{"compound": "Nb4V", "space_group": "I4/m", "method": "r2SCAN meta-GGA", "density of states within about 0.2 eV of the Fermi level [states/eV per atom]": 1.520}
{"compound": "C31H19N3", "space_group": "Cc", "system": "at 3 GPa", "method": "rVV10", "lattice constant a [Å]": 16.01, "lattice constant b [Å]": 13.78, "lattice constant c [Å]": 8.356, "density [g/cm³]": 1.572, "mean distance to the nearest neighbour [Å]": 1.166, "shortest distance from H to its first shell of neighbours [Å]": 1.082}
{"compound": "SnMn2", "space_group": "#189", "system": "FM", "method": "r2SCAN meta-GGA", "density of states within about 0.2 eV of the Fermi level [states/eV per atom]": 0.564, "spin polarisation near the Fermi level [%]": -48.05, "largest spin moment on one atom [μB]": 3.443}
{"compound": "SnInCu", "space_group": "#119", "method": "r2SCAN meta-GGA", "volume [Å³ per atom]": 21.3}
{"compound": "PbSnBeSe3", "space_group": "P21/m", "method": "optB86b-vdW", "remark": "doubtful: it includes the strain energy of another functional's geometry", "formation energy [eV per atom]": -0.49}
{"compound": "CrCuSr2O3S", "space_group": "#59", "system": "++−− spin pattern", "method": "GGA-PBEsol", "magnetic moment [μB per atom]": 0.00}
{"compound": "CuRhCa3", "space_group": "#11", "system": "-1.6% biaxial strain parallel to (100)", "method": "PBEsol+DMFT", "largest lasting moment of a d shell in the paramagnet [μB]": 0.008, "largest instantaneous moment of a d shell [μB]": 0.873, "mass enhancement of the quasiparticles": 1.011}
{"compound": "NiPd2Ti5Si8", "space_group": "#6", "system": "-1% biaxial strain parallel to (001)", "method": "r2SCAN meta-GGA", "calculated band gap [eV]": 0.00}
{"compound": "Cd8S6TeSe", "space_group": "#6", "method": "DFT-LDA", "hole mass (harmonic mean over directions) [m_e]": 0.241}
{"compound": "GeSi7", "space_group": "#8", "system": "-1.6% biaxial strain parallel to (010)", "method": "GGA-PBEsol", "calculated band gap [eV]": 0.18}
{"compound": "Al5NbW2", "space_group": "#139", "method": "GGA-PBEsol", "volume [Å³ per atom]": 15.4}
{"compound": "Cd2Cu2PAs", "space_group": "P-6m2", "system": "on the lattice of Ca2Cu2PAs", "method": "r2SCAN meta-GGA", "mean distance to the nearest neighbour [Å]": 2.591, "mean distance from the Cd site to its 12 nearest neighbours [Å]": 3.084}
{"compound": "BiCd2AcO6", "space_group": "#146", "system": "R3 chemical order, 71% hetero-pairs", "method": "r2SCAN meta-GGA", "volume [Å³ per atom]": 15.3}
{"compound": "Hg4CdSeTe4", "space_group": "#44", "method": "DFT-LDA", "formation energy [eV per atom]": -0.14}
{"compound": "CaHF", "space_group": "Pmmn", "method": "B1WC", "calculated band gap [eV]": 3.69}
{"compound": "C4H6Te4", "space_group": "#14", "method": "rVV10", "remark": "doubtful: the cells may differ in a second way, such as a distortion that only some of them made, so their differences needn't come from the stated change", "shear modulus (Hill average) [GPa]": 8.15, "Young's modulus (Hill average) [GPa]": 21.56}
{"compound": "Pt2Mo-type Ni2V", "method": "DFT-LDA", "density of states within about 0.2 eV of the Fermi level [states/eV per atom]": 0.812, "mean Fermi velocity [10⁵ m/s]": 3.681}
{"compound": "PbPd2", "space_group": "#194", "system": "+2% biaxial strain parallel to (0001)", "method": "r2SCAN meta-GGA", "strain normal to the (0001) plane [%]": -1.384}
{"compound": "Ga3Rh2RuSc3", "space_group": "#189", "method": "SevenNet-l3i5 (machine-learned potential)", "shear modulus (Hill average) [GPa]": 21.76, "Young's modulus (Hill average) [GPa]": 61.93, "elastic constant C11 [GPa]": 183.6, "elastic constant C12 [GPa]": 146.5, "elastic constant C13 [GPa]": 106.0, "elastic constant C33 [GPa]": 151.1}
{"compound": "Mg2Ni", "space_group": "Fm-3m", "method": "EAM (force field)", "shear modulus (Hill average) [GPa]": 5.20, "Young's modulus (Hill average) [GPa]": 15.02, "elastic constant C11 [GPa]": 58.94, "elastic constant C12 [GPa]": 38.60, "elastic constant C44 [GPa]": 3.20, "Poisson's ratio (Hill average)": 0.445}
{"compound": "Sc2Te3", "space_group": "Fddd", "system": "at 0.5 GPa", "method": "r2SCAN meta-GGA", "volume [Å³ per atom]": 30.0, "measured": "Sc2Te3 (Fddd) at ambient pressure: volume 29.41 Å³/atom (298 K, diffraction)"}
{"compound": "In3LiAs2S2", "space_group": "#115", "method": "GGA-PBEsol", "electron effective mass [electron masses]": 0.05}
{"compound": "cubic RbCdCl3", "space_group": "Pm-3m", "method": "HSE06 hybrid DFT", "calculated band gap [eV]": 3.19}
{"compound": "Hf3B2N", "space_group": "P-3m1", "method": "DFT-LDA", "density of states within about 0.2 eV of the Fermi level [states/eV per atom]": 0.260}